compound  space group  system  experiment  theory  result
YMo3(BO3)4  R32  double counting: following, bands: r2scan, kelvin: 600  -  r2SCAN+DMFT at 600 K, paramagnetic  gap of the paramagnet by DMFT 2.5 eV; paramagnet's largest lasting local moment along one axis by DMFT 2.83 μB; largest instantaneous local moment along one axis by DMFT 2.98 μB
CsNiO2  I-42d  double counting: following, bands: r2scan, kelvin: 600  -  r2SCAN+DMFT at 600 K, paramagnetic  gap of the paramagnet by DMFT 0.0 eV; paramagnet's largest lasting local moment along one axis by DMFT 0.67 μB; largest instantaneous local moment along one axis by DMFT 1.59 μB
MnAlO3  P-1, #2  double counting: following, bands: pbesol, kelvin: 600  -  PBEsol+DMFT at 600 K, paramagnetic  gap of the paramagnet by DMFT 2.2 eV; paramagnet's largest lasting local moment along one axis by DMFT 3.91 μB; largest instantaneous local moment along one axis by DMFT 3.98 μB
Li3Fe2O5  P-1  double counting: following, bands: pbesol, kelvin: 600  -  PBEsol+DMFT at 600 K, paramagnetic  gap of the paramagnet by DMFT 0.6 eV; paramagnet's largest lasting local moment along one axis by DMFT 4.59 μB; largest instantaneous local moment along one axis by DMFT 4.63 μB
MnF3  C2/c  double counting: following, bands: r2scan, kelvin: 600  -  r2SCAN+DMFT at 600 K, paramagnetic  gap of the paramagnet by DMFT 2.4 eV; paramagnet's largest lasting local moment along one axis by DMFT 3.92 μB
Sr2FeRuO6  C2/m  double counting: following, kelvin: 600  -  PBEsol+DMFT at 600 K, paramagnetic  gap of the paramagnet by DMFT 0.8 eV; paramagnet's largest lasting local moment along one axis by DMFT 4.60 μB; largest instantaneous local moment along one axis by DMFT 4.64 μB
Mn4AlF15  C2/c, #15  double counting: following, bands: r2scan, kelvin: 600  -  r2SCAN+DMFT at 600 K, paramagnetic  gap of the paramagnet by DMFT 2.8 eV; paramagnet's largest lasting local moment along one axis by DMFT 3.91 μB; largest instantaneous local moment along one axis by DMFT 3.96 μB
Gd5Ru2O12  C2/m, #12  double counting: following, bands: pbesol, kelvin: 600  -  PBEsol+DMFT at 600 K, paramagnetic  gap of the paramagnet by DMFT 0.0 eV; paramagnet's largest lasting local moment along one axis by DMFT 1.89 μB; largest instantaneous local moment along one axis by DMFT 2.29 μB
Ca2VO4  Cmce  double counting: following, bands: r2scan, kelvin: 600  -  r2SCAN+DMFT at 600 K, paramagnetic  gap of the paramagnet by DMFT 0.0 eV; paramagnet's largest lasting local moment along one axis by DMFT 0.90 μB; largest instantaneous local moment along one axis by DMFT 1.54 μB
O1-CoO2  P-3m1  double counting: following, kelvin: 600  -  PBEsol+DMFT at 600 K, paramagnetic  gap of the paramagnet by DMFT 0.0 eV; mass enhancement by DMFT 2.00; electronic heat capacity coefficient γ by DMFT, per formula unit 19.9 mJ/(mol K²); paramagnet's largest lasting local moment along one axis by DMFT 0.70 μB; largest instantaneous local moment along one axis by DMFT 1.57 μB
LiMn2O4 (lithium manganese oxide)  Imma, #74  double counting: following, bands: pbesol, kelvin: 600  LiMn2O4 (Fd-3m): band gap 1.2 eV  PBEsol+DMFT at 600 K, paramagnetic  gap of the paramagnet by DMFT 1.3 eV; paramagnet's largest lasting local moment along one axis by DMFT 3.89 μB; largest instantaneous local moment along one axis by DMFT 3.98 μB
MgMnO2  R-3m, #166  double counting: following, bands: pbesol, kelvin: 600  -  PBEsol+DMFT at 600 K, paramagnetic  gap of the paramagnet by DMFT 4.3 eV; paramagnet's largest lasting local moment along one axis by DMFT 4.85 μB; largest instantaneous local moment along one axis by DMFT 4.86 μB
La3NiAlSe7  P6_3, #173  double counting: following, bands: pbesol, kelvin: 600  -  PBEsol+DMFT at 600 K, paramagnetic  gap of the paramagnet by DMFT 2.2 eV; paramagnet's largest lasting local moment along one axis by DMFT 1.78 μB; largest instantaneous local moment along one axis by DMFT 1.86 μB
MoBO3  R-3c, #167  double counting: following, bands: r2scan, kelvin: 600  -  r2SCAN+DMFT at 600 K, paramagnetic  gap of the paramagnet by DMFT 2.3 eV; paramagnet's largest lasting local moment along one axis by DMFT 2.85 μB; largest instantaneous local moment along one axis by DMFT 3.00 μB
La2MoO5  Pnma  double counting: following, bands: pbesol, kelvin: 600  -  PBEsol+DMFT at 600 K, paramagnetic  gap of the paramagnet by DMFT 0.6 eV; paramagnet's largest lasting local moment along one axis by DMFT 1.77 μB; largest instantaneous local moment along one axis by DMFT 2.15 μB
KSr3RuO6  R-3c  double counting: following, bands: pbesol, kelvin: 600  -  PBEsol+DMFT at 600 K, paramagnetic  gap of the paramagnet by DMFT 1.2 eV; paramagnet's largest lasting local moment along one axis by DMFT 2.39 μB; largest instantaneous local moment along one axis by DMFT 2.70 μB